Calculated properties

r2SCAN gives Mg$_2$SnO$_4$ (magnesium tin oxide) (space group R3m) a net spin moment of 0.00 μB per atom. r2SCAN gives intermetallic KPb$_3$ (space group Pm$\bar{3}$m) a net spin moment of 0.00 μB per atom. G0W0 with the Bethe-Salpeter equation (from r2SCAN) predicts that ordered K$_{0.2}$Na$_{0.8}$Cl (space group I4/m) has a calculated optical band gap (G0W0-BSE) of 7.62 eV, a lowest direct excitonic transition energy from G₀W₀ and the Bethe–Salpeter equation of 7.62 eV and a calculated exciton binding energy E$_b$ accounted for in the optical band gap of 0.98 eV. r2SCAN predicts that cinnabar-type HgO (space group P3$_1$21) has a net spin moment of 0.00 μB per atom. a thermal average over PBEsol's bands (fitted to HSE06's) predicts that RbInSe$_2$ (rubidium indium selenide) (space group I4/mcm) (carriers: electrons) has a HSE06 conductivity effective mass of electrons of 0.254 m_0. PBEsol gives ordered Ga$_{0.5}$Al$_{0.5}$Cl$_2$ (space group I4$_1$/a) (compare: mixture) a volume calculated with the PBEsol functional of 25.66 Å3/atom and a PBEsol formation energy of -1.287 eV atom⁻¹. PBEsol gives TaSiAs (space group P4/nmm) a temperature coefficient of the phonon-limited resistivity at 300 K of 0.38 % per K. r2SCAN predicts that α-BeSO$_4$ has a calculated electronic band gap of 7.89 eV. PBEsol, Reuss's bound at 300 K gives Li2CaIn (space group Fm-3m) a Reuss-averaged bulk modulus at 300 K (PBEsol) of 26.9 GPa. r2SCAN gives intermetallic Ta$_6$NbAl (space group R$\bar{3}$m) a heat of formation of -0.07 eV atom⁻¹. r2SCAN predicts that Zr$_2$PH$_2$ (space group P$\bar{3}$m1) has a mass per unit volume of 5.50 g/cm³, an energy above the lowest-energy combination of other phases of 27 meV per atom, a cohesive energy of the solid of 4.86 eV atom⁻¹ and a total DOS at the Fermi energy of 0.34 per eV per atom. r2SCAN+rVV10 gives 1T-LiTiS$_2$ a η$_Q$(Ti) of 0.00 and a magnitude of the ⁴⁹Ti quadrupolar coupling eQV_zz/h of 13.67 MHz. r2SCAN+rVV10 gives GaPO$_4$ (space group I$\bar{4}$) a largest squared coupling factor of the longitudinal thickness mode of 3.4 %, a highest longitudinal piezoelectric charge constant of 6.7 pC/N, a maximum longitudinal piezoelectric constant e$_{33}$ of 0.30 C/m², a maximum effective transverse piezoelectric coefficient e$_{31}$,f of 0.50 C/m², a largest g$_{33}$ over all crystal orientations of 152.1 mV m/N and a highest thin-film figure of merit for energy harvesting (e31,f²/ε) of 5.9 GPa. PET-MAD, quasi-harmonic to first order, on a structure that the potential relaxed and DFT didn't gives Hf6IrAl2 (space group P-62m) an α$_c$ (300 K, MLIP) of 5.9 ppm/°C. a fit to the RPA's screening (on r2SCAN's bands) gives PbBr$_2$Cl$_2$ (space group C2/m) an inverse range of the dielectric screening of 1.17 Å⁻¹. r2SCAN+rVV10 predicts that BaSbF (space group P4/nmm) has an atomic volume of 28.4 Å3/atom. r2SCAN predicts that Zr$_3$TiGe$_2$O$_{12}$ (space group C2) has an atomic volume of 10.6 Å3/atom. r2SCAN predicts that YScS3 (space group Pnma) has a heat of formation of -2.30 eV atom⁻¹. PBEsol gives Li3Pt3H2 (space group Cmmm) a heat of formation of -0.46 eV atom⁻¹. phonons alone in PBEsol, at 300 K predicts that LaZrN2 (space group P63/mmc) has an electron MFP at 300 K of 7.8 nm. a calculation of the electrons' pair interaction (RPA screening on LDA's bands, with Morel-Anderson retardation) predicts that Zr$_2$CN (space group R$\bar{3}$m) has a Coulomb pseudopotential μ* for a phonon energy of 25 meV of 0.08. at 0 K, r2SCAN+rVV10 gives wurtzite ZnTe a maximum r$_{ij}$^S of 4.16 pm/V, a largest product of refractive index cubed and clamped Pockels coefficient of 89.8 pm/V and a clamped n³r/ε in the optimal direction (ε parallel to the applied field) of 8.73 pm/V. r2SCAN predicts that intermetallic CaCu$_4$Zn (space group P$\bar{6}$m2) has a net spin moment of 0.00 μB per atom. PBEsol, Reuss's bound at 300 K gives Ca5Rh6Sb6 (space group Im-3m) a Reuss-averaged bulk modulus at 300 K (PBEsol) of 85.9 GPa. HSE06 gives CaAgSb (calcium silver antimonide) (space group Pnma) an atomic volume of 25.2 Å3/atom. Measurements on CaAgSb (Pnma) find a volume of 24.75 Å³/atom (diffraction). r2SCAN predicts that anti-Ruddlesden-Popper Sr$_4$Sb$_2$O has a heat of formation of -1.82 eV atom⁻¹. r2SCAN predicts that intermetallic FeIr$_5$ (space group P4/mmm) has a r.m.s. velocity on the Fermi surface of 4.82 10⁵ m/s. r2SCAN predicts that AgTaO$_3$ (silver tantalum oxide) (space group P4/mbm) has a minimum Grüneisen parameter of zone-center modes above 50 cm⁻¹ of -0.29, a Gruneisen parameter of the highest-frequency Gamma-point phonon of 0.93, a slope of wavenumber versus pressure for the highest mode at the Brillouin zone centre of 4.36 cm⁻¹ per GPa, a maximum zone-center phonon frequency without the nonanalytic correction of 887 cm^-1, a pressure coefficient of the highest-frequency Raman-active mode of 7.18 cm⁻¹ per GPa and a B (hydrostatic compression) of 188 GPa. HSE06 gives MgZn$_2$P$_2$ (magnesium zinc phosphide) (space group P$\bar{3}$m1) a calculated electronic band gap of 1.24 eV. r2SCAN+rVV10 gives NaCaSb (sodium calcium antimonide) (space group Pnma) a net spin moment of 0.00 μB per atom. r2SCAN gives BaGe$_2$ (barium germanide) (space group P6/mmm) an atomic volume of 28.4 Å3/atom. As measured, BaGe2 (I41/amd) has a volume of 27.76 Å³/atom (diffraction). r2SCAN+rVV10 gives NaTaO$_3$ (sodium tantalum oxide) (space group R3m) a frequency of the lowest-lying optical mode of 51 cm^-1, a wavenumber of the highest vibrational mode at the Brillouin zone center with TO–LO splitting of 886 cm^-1 and a ν(Na) with the other atoms fixed of 125 cm^-1.